DFT results

rhombohedral Al4CuIr(11-20) slab (space group R-3m), 4.1 Å film by PBE → calculated band-gap energy 0.00 eV
cubic Mo4ZrHf (space group F-43m) by PBE → calculated density 9.917 g/cc, ⟨dNN⟩ 2.839 Å, lattice parameter a 7.593 Å, mean separation ⟨d⟩ between molybdenum and its 6 closest neighbors 2.684 Å
Ga3P2As (space group Imm2), (100) surface, 7.8 Å film by HSE06@PBE → conduction band minimum below the vacuum level 3.81 eV
orthorhombic ZnMgO2(100) slab (space group Ama2), 14.8 Å film by rigid-ion Morse (force field) → surface formation energy 1.34 J m-2
hexagonal SiGe3 (space group P-6m2), neutral germanium vacancy (VGe) (site 1 of 3), 32-atom cell by PW91 (remark: doubtful) → net spin magnetisation per cell 0.333 μ_B, maximum local spin moment 0.099 μ_B
tetragonal WGeSi (space group I4mm), tin substituting for germanium (SnGe), 1 in 9 by PBEsol → energy of substitution 1.20 eV
rhombohedral In3Sc3YN7 (space group R3m) by PBEsol → lattice parameter a 3.274 Å, lattice parameter c 55.27 Å
tetragonal AlCr4CuTe8 (space group I-4m2), antimony substituting for tellurium (SbTe) (next to 1 Al and 3 Cr), 1 in 16 by PBE → lattice parameter a 8.026 Å, lattice parameter c 11.37 Å, average distance from the dopant site to its 4 nearest neighbors 2.721 Å, volumetric strain based on volume per atom -0.610 %
monoclinic NiCoB2 (space group C2/m) by MACE-MPA-0 (machine-learned potential) → average volume per atom 7.9 Å3/atom
Hf2CN (space group P4/mmm) by PBE → lattice parameter a 3.247 Å, lattice parameter c 4.589 Å, calculated density 13.15 g/cc, ⟨dNN⟩ 2.295 Å, minimum atomic pair distance r_min 2.295 Å
Co3S4 (space group I41/amd), Ga substituting for Co (4-fold site), 1 in 12 by r2SCAN+rVV10 → D(E) averaged from about 0.4 eV below to about 0.4 eV above EF 0.290 states/eV per atom, degree of spin polarisation around EF -48.90 %, net spin magnetisation per cell 8.05 μ_B, maximum local spin moment 2.134 μ_B
orthorhombic SiGeO4 (space group Pnc2), gallium substituting for germanium (GaGe), 1 in 4 by revPBE+D3(BJ) (remark: doubtful: it includes the strain energy of another functional's geometry) → energy of substitution 0.92 eV
monoclinic WMoZn6N8 (space group Pm) by SevenNet-l3i5 (machine-learned potential) → K0 126 GPa
Cu2ZnSnSe4 (space group I-42m), Ag substituting for Cu, 1 in 8 by PBE → lattice parameter a 5.794 Å, lattice parameter c 11.61 Å, average distance from the dopant site to its 4 nearest neighbors 2.618 Å, volumetric strain based on volume per atom 1.574 %
Cs3RbBr2I2 (space group I4mm) by revPBE → directionally averaged hole effective mass (harmonic mean) 1.647 m0, enthalpy of mixing ΔH_mix from the P4/mmm end members Cs2BrI and Rb2BrI 3.245 meV per atom
orthorhombic Zn3Hg2S4Se (space group Imm2) by Stillinger-Weber (force field) → average volume per atom 22.4 Å3/atom
tetragonal RuSrBaO4(100) slab (space group I4mm), 9.7 Å film by PBEsol → D(E) averaged from about 0.2 eV below to about 0.2 eV above EF 0.686 states/eV per atom
orthorhombic GaInN2(010) slab (space group Pmc21), 5.8 Å film by PBE+D3 → calculated band-gap energy 0.97 eV; vs experiment: In0.5Ga0.5N (alloy, wurtzite, P63mc): band gap = 1.75 eV (film, 295 K, optical absorption)
trigonal Al2GaSb3(11-20) slab (space group P3m1), 8.8 Å film by HSE06@PBE → E_vac − E_VBM 5.07 eV
rhombohedral magnesium orthotellurate (Mg3TeO6) (space group R-3), nitrogen substituting for oxygen (NO) (site 1 of 2), 1 in 24 by PBEsol → lattice parameter a 8.647 Å, lattice parameter c 10.36 Å, average distance from the dopant site to its 4 nearest neighbors 2.111 Å, volumetric strain based on volume per atom 0.756 %
GeSb2SeTe3, isolated sheet by PBEsol (remark: doubtful) → E_vac − E_VBM 5.83 eV
HfZrVN3 (space group P3m1) by PET-OMat-S (machine-learned potential) → K0 232 GPa
cubic NiVSi(110) slab (space group F-43m), 9.7 Å film by optB88-vdW → vacuum work function 4.89 eV
tetragonal zirconium dioxide (ZrO2) (space group P42/nmc), (100) surface plane, 5.4 Å film by vdW-DF-cx (remark: doubtful: it includes the strain energy of another functional's geometry) → surface formation energy 1.95 J m-2; vs experiment: ZrO2 (tetragonal, P42/nmc): mean surface energy = 0.9 J/m² (nanostructure, surface enthalpy, nanocrystalline samples, area from XRD crystallite size, oxide melt solution calorimetry)